Computed values

## TiV3Ru4 (#123)
r2SCAN results
mean atomic volume: 13.6 Å^3/atom

## Na3Cl2Br (#164)
r2SCAN results
mean atomic volume: 23.2 Å^3/atom

## fcc aluminium, under uniaxial strain of -1.2% in the [111] direction
HSE06 results
mean atomic volume: 16.2 Å^3/atom
expt.: unstrained Al (Fm-3m): volume = 16.41 Å³/atom (diffraction)

## Ag2CuSiS4 (I-4)
vdW-DF3-opt2 results
mean atomic volume: 20.0 Å^3/atom

## MnZn12 (#204)
r2SCAN results
remark: doubtful
mean atomic volume: 14.9 Å^3/atom

## MgSbS2Br (#12)
PBEsol results
mean atomic volume: 22.7 Å^3/atom

## In2GaPAs2 (#8)
r2SCAN results
mean atomic volume: 25.7 Å^3/atom

## CdAgBi (#186)
vdW-DF-cx+U results
mean atomic volume: 25.0 Å^3/atom

## hexagonal tungsten silicide
r2SCAN+rVV10+SOC results
mean atomic volume: 13.3 Å^3/atom
expt.: WSi2 (I4/mmm): volume = 13.48 Å³/atom (diffraction)

## Ba2AuAs (#225)
vdW-DF results
mean atomic volume: 34.0 Å^3/atom

## CuHg2GaTe3S (Cm)
HSE06 results
mean atomic volume: 28.8 Å^3/atom

## CdHg2Se3 (Cmc21)
Stillinger-Weber (force field) results
mean atomic volume: 28.0 Å^3/atom

## Hf4Cr (I4/m)
PET-OMat-S (machine-learned potential) results
mean atomic volume: 20.2 Å^3/atom

## AlGa2NAs2 (Imm2), +1.5% uniaxial strain along [100]
GAM results
mean atomic volume: 19.5 Å^3/atom

## CrB-type calcium monosilicide (#63), under uniaxial strain of -3% in the [100] direction
TPSS results
mean atomic volume: 23.3 Å^3/atom
expt.: unstrained CaSi (Cmcm): volume = 24.22 Å³/atom (diffraction)

## CuTl3P2Te2 (#115)
PBEsol results
mean atomic volume: 28.9 Å^3/atom